Calculated properties

monoclinic magnesium metasilicate (C2/m, No. 12), (001)-plane biaxial strain: +2% by PBE0@PBE → calculated smallest direct gap 7.008 eV [observed: unstrained MgSiO3 (enstatite, Pbca): band gap = 8.8 eV (300 K, normal-incidence specular reflectance)]
Mg₂Br₃F, 2D sheet by PBE0@PBE → calculated smallest direct gap 4.430 eV
trigonal Al₅InN₆ (P3̄m1, No. 164), shear strain of +5.4% between the [11̄00] and [0001] directions by GW (G0W0@PBEsol) → calculated smallest direct gap 4.757 eV
B1 cesium bromide, (001) biaxial strain, ε_∥ = -4.5%, ε_⊥ = 0 by HSE06 hybrid DFT → calculated smallest direct gap 5.608 eV [observed: unstrained CsBr (Pm-3m): band gap = 7.18 eV]
alpha-quartz silica (P3₁21, No. 152), (0001)-plane biaxial strain: +0.75% by mBJ → calculated smallest direct gap 8.595 eV [observed: unstrained SiO2 (P42/mnm): optical gap = 8.75 eV (single crystal, 290 K, optical absorption threshold)]
monoclinic HfSi₂N₄ (P2₁/m, No. 11) by optB88-vdW → calculated smallest direct gap 2.367 eV
tetragonal GeTiO₃ (P4mm, No. 99) by HSEsol → calculated smallest direct gap 3.969 eV
rhombohedral sodium bismuth sulfide (R3̄m, No. 166), external pressure of 4.5 GPa by PBE+D3 → calculated smallest direct gap 1.535 eV [observed: NaBiS2 (alloy, Fm-3m): band gap = 1.4 eV (nanostructure, optical absorption)]
tetragonal InGe₂TaO₆ (P4/mmm, No. 123) by HSE06@PBE → calculated smallest direct gap 2.902 eV
orthorhombic SnSi₂O₆ (C222, No. 21), uniaxial strain ∥ [010]: -1.2% by DFT (PBE) → calculated smallest direct gap 3.506 eV
monoclinic Ge₃SiO₈ (C2, No. 5), uniaxial strain ∥ [100]: +3% by DFT (PBE) → calculated smallest direct gap 3.577 eV
rhombohedral gallium(III) oxide (R3m, No. 160), at the lattice parameters of Al₂O₃ by SCAN → calculated smallest direct gap 3.843 eV [observed: unstrained Ga2O3 (β, C2/m): smallest direct gap = 4.9 eV (ARPES)]
cubic lead hafnate by PW91 → calculated smallest direct gap 2.479 eV [observed: PbHfO3 (perovskite, Pbam): band gap = 3.4 eV (optical measurement)]
Y2CdP2Br2 (R3m), +1.5% biaxial strain in the (0001) plane, other dimensions held by DFT-LDA → calculated smallest direct gap 0.362 eV
CuAu-type InGaP₂ by HSEsol → calculated smallest direct gap 1.771 eV [observed: InGaP2 (alloy, F-43m): band gap = 1.9 eV (295 K)]
monoclinic Al₃B₅N₈ (C2, No. 5), (100) biaxial strain, ε_∥ = +3%, ε_⊥ = 0 by optB88-vdW → calculated smallest direct gap 2.909 eV
monoclinic Mg₃ZnO₄ (C2/m, No. 12), (001)-plane biaxial strain: -2.4% by WC → calculated smallest direct gap 3.830 eV
trigonal Mo₂S₃Se (P3m1, No. 156), uniaxial strain ∥ [0001]: -2% by GW (G0W0@PBE) (remark: doubtful) → calculated smallest direct gap 1.794 eV
hexagonal sodium antimonide by GW (G0W0@PBEsol) → calculated smallest direct gap 0.930 eV [observed: band gap = 1.1 eV (α)]
trigonal Zn₄SSeTe₂ (P3m1, No. 156) by B3LYP → calculated smallest direct gap 1.583 eV
Sr2HfGeO6 (Fm-3m) by PBEsol+U → calculated smallest direct gap 4.566 eV
tetragonal La₂ScAlO₆ (P4/mmm, No. 123), at the lattice parameters of La₂FeAlO₆ by DFT-LDA → calculated smallest direct gap 2.762 eV
orthorhombic MgZn₃O₄ (Amm2, No. 38), uniaxial strain ∥ [010]: -3% by DFT (PBE) → calculated smallest direct gap 1.272 eV [observed: Mg0.25Zn0.75O (alloy, wurtzite, P63mc): band gap = 3.8 eV (film, 300 K, optical absorption)]
tetragonal Sr₂ZrSnO₆ (P4/mmm, No. 123), external pressure of 6 GPa by GW (G0W0@PBE) → calculated smallest direct gap 4.684 eV